First-principles data

ordered BeSiP1.5Sb0.5 [C2, monoclinic] by RS-DDH => theoretical smallest direct gap 1.395 eV
Al5GaSn [P4/mmm, tetragonal], on the lattice of Mg5GaSn by HSE => theoretical band gap 0.00 eV
Cu3Au-type Pt3Pb by GGA-PBEsol => lowest optical phonon at the zone centre (negative if imaginary) 84.81 cm⁻¹
MgTlBiCl6 [P312, trigonal] by RS-DDH => theoretical smallest direct gap 5.521 eV
AgCuAl2O4 [P-6m2, hexagonal], +1% biaxial strain in the (0001) plane, other dimensions held by r2SCAN0 => theoretical band gap 3.31 eV
LaPtZn2 [R3m, rhombohedral] by vdW-DF-C09 => density of states within about 0.2 eV of the Fermi level 0.590 states/eV per atom, mean Fermi velocity 4.963 10⁵ m/s
ZrNiCuAl [P-6m2, hexagonal] by PET-OMat-S (machine-learned potential) => volume 15.1 Å³/atom
HP3-SiS2, -4.5% uniaxial strain along [001] by HSE => theoretical smallest direct gap 4.330 eV
CaAuLi [Imm2, orthorhombic], on the lattice of CaAuAg by r²SCAN => theoretical band gap 0.00 eV [measured: unstrained CaAuLi (Pnma): band gap 0 eV (metallic, no gap)]
ordered Sr0.5Ca0.5ZnTeO5 [C2, monoclinic] by GGA-PBEsol => mean electronic relative permittivity 4.029, long-wavelength refractive index (mean over directions) 2.007
PtPd2 [P-3m1, trigonal], +3% biaxial strain in the (0001) plane by HSE => volume 15.3 Å³/atom
TaZr3C2N2 [P-6m2] by r²SCAN => density of states within about 0.2 eV of the Fermi level 0.349 states/eV per atom
MgAl2TiO6 [R3, rhombohedral], -3.6% uniaxial strain along [0001], other dimensions held by AM05 => theoretical band gap 3.43 eV
LaInO3 [P63/mmc, hexagonal], -3% uniaxial strain along [11-20], other dimensions held by HSE => theoretical smallest direct gap 4.138 eV, energy relative to the unstrained cell 9.920 meV/atom, uniaxial stress, positive in tension -6.941 GPa
Sr5SSe4 [I4/mmm], at 1 GPa by PET-MAD-S 1.6 (machine-learned potential) => volume 29.6 Å³/atom
Cs2SiP2 [Ibam, orthorhombic] by vdW-DF-C09 => theoretical band gap 1.16 eV
La2PdCuGe2 [P-6m2, hexagonal] by GGA-PBEsol => formation energy -0.80 eV/atom
Ta2Nb2CN [P3m1, trigonal], -2% biaxial strain in the (11-20) plane by HSE => density of states within about 0.2 eV of the Fermi level 0.288 states/eV per atom, energy relative to the unstrained cell 19.60 meV/atom, mean in-plane stress, positive in tension -11.98 GPa
In4BiSb3 [I4mm, tetragonal], at 2 GPa by r2SCAN-L => density of states within about 0.2 eV of the Fermi level 0.283 states/eV per atom
Ga2Al5As4Sb3 [R3m, rhombohedral] by LDA => volume 24.8 Å³/atom
VCoGe [P63/mmc], -0.8% biaxial strain in the (0001) plane by r²SCAN (remark: without LO-TO splitting) => highest zone-center phonon 311 cm-1
Mg2LuAs2 [P-3m1, trigonal] by PET-OMAD-S (machine-learned potential) => volume 21.6 Å³/atom
Ge5SnS5Te [P3m1, trigonal] by HSE (remark: doubtful: it relaxed to a cell whose proportions differ from the given one's by over 8%) => theoretical band gap 0.00 eV
BeHg3Te4 [P3m1] by SevenNet-0 (machine-learned potential) => bulk modulus 39 GPa